PBE run on NbIrGe (space group Pnma), (001) in-plane biaxial strain of +1.5% finished: density of states within about 0.4 eV of the Fermi energy = 0.504 states/eV per atom, strain energy = 7.407 meV/atom, average in-plane normal stress (+ tensile, − compressive) = 5.067 GPa
PBEsol run on Ti₂TaRu₃ (space group Cmmm) (remark: doubtful) finished: density of states within about 0.4 eV of the Fermi energy = 0.578 states/eV per atom
LDA run on Mo₃ReS₆Se₂ (space group P3m1) finished: density of states within about 0.4 eV of the Fermi energy = 0.241 states/eV per atom
LDA run on TaW₅CN₅ (space group P3m1) finished: density of states within about 0.4 eV of the Fermi energy = 0.414 states/eV per atom
PBEsol run on TiRu₂IrO₈ (space group P2/m) finished: density of states within about 0.4 eV of the Fermi energy = 0.591 states/eV per atom
PBEsol run on CrNbN₂ (space group P4/mmm) finished: density of states within about 0.4 eV of the Fermi energy = 0.460 states/eV per atom, degree of spin polarisation around EF = 3.19 %, maximum local spin moment = 2.060 Bohr magnetons
revPBE run on Ca₃Zn₄P₄ (space group Immm) finished: density of states within about 0.4 eV of the Fermi energy = 0.157 states/eV per atom
PBE run on FeSb (space group P6₃/mmc) (remark: doubtful: the average over energy may be far from the value at the Fermi level itself, and can even change the other way) finished: density of states within about 0.4 eV of the Fermi energy = 1.358 states/eV per atom
r²SCAN run on NbRu₃O₈ (space group Cmmm), at 2 GPa finished: density of states within about 0.4 eV of the Fermi energy = 0.493 states/eV per atom
LDA run on Cr2CN (space group P4/mmm) finished: density of states within about 0.4 eV of the Fermi energy = 0.864 states/eV per atom, maximum local spin moment = 1.707 Bohr magnetons
PBE run on WO₂ (space group P2₁/c) finished: density of states within about 0.4 eV of the Fermi energy = 0.207 states/eV per atom
PBE run on Ta₂NbN₃ (space group Imm2), under biaxial strain of +2.4% in the (001) plane, other dimensions fixed finished: density of states within about 0.4 eV of the Fermi energy = 0.136 states/eV per atom
rev-vdW-DF2 run on Nb2Se5 (space group Pmmn) finished: density of states within about 0.4 eV of the Fermi energy = 0.336 states/eV per atom
r²SCAN run on HfZr2TaSe8 (space group P2/m) finished: density of states within about 0.4 eV of the Fermi energy = 0.245 states/eV per atom
LDA run on WMoB₄ (space group P3̄m1), P3̄m1 ordering, 0% unlike pairs finished: density of states within about 0.4 eV of the Fermi energy = 0.289 states/eV per atom
r2SCAN+rVV10 run on TaMo2ReS8 (space group P2/m), at 1.5 GPa finished: density of states within about 0.4 eV of the Fermi energy = 0.531 states/eV per atom
PBEsol run on Zr3VO8 (space group Pm-3m), at 4 GPa finished: density of states within about 0.4 eV of the Fermi energy = 0.211 states/eV per atom, degree of spin polarisation around EF = 99.82 %, maximum local spin moment = 0.910 Bohr magnetons
PBEsol run on fct CoPt, antiferromagnetic order between adjacent (100) planes finished: density of states within about 0.4 eV of the Fermi energy = 1.596 states/eV per atom, maximum local spin moment = 1.785 Bohr magnetons [measured: CoPt (P4/mmm): ordered moment 1.7 μB (for Co, on a powder)]
PBEsol run on CoNi₃Si₂ (space group P2₁/m), (001) in-plane biaxial strain of +1.2% finished: density of states within about 0.4 eV of the Fermi energy = 0.519 states/eV per atom, strain energy = 3.088 meV/atom, average in-plane normal stress (+ tensile, − compressive) = 3.939 GPa
LDA run on CrHf₄NbN₆ (space group P3̄m1) finished: density of states within about 0.4 eV of the Fermi energy = 0.341 states/eV per atom, degree of spin polarisation around EF = -7.09 %, maximum local spin moment = 1.696 Bohr magnetons
PBE run on VMnAlC (space group P3m1), P3m1 order with 33% unlike pairs finished: density of states within about 0.4 eV of the Fermi energy = 0.731 states/eV per atom, degree of spin polarisation around EF = 8.27 %, maximum local spin moment = 1.656 Bohr magnetons, relative energy E_rel (reference: P6̄m2 ordering) = 0.906 meV/atom
PBE run on HfTiN₂ (space group C2) finished: density of states within about 0.4 eV of the Fermi energy = 0.389 states/eV per atom
PBEsol run on L12 Fe₃Pd (space group Pm3̄m), antiferromagnetic order between adjacent (111) planes finished: density of states within about 0.4 eV of the Fermi energy = 1.631 states/eV per atom, maximum local spin moment = 2.118 Bohr magnetons, total energy with respect to the ferromagnetically initialised solution = 143.5 meV per Fe atom
PBE run on Ni₅Ge₃ (space group C2/c), (100) in-plane biaxial strain of -3% finished: density of states within about 0.4 eV of the Fermi energy = 0.516 states/eV per atom, strain energy = 17.95 meV/atom, average in-plane normal stress (+ tensile, − compressive) = -8.162 GPa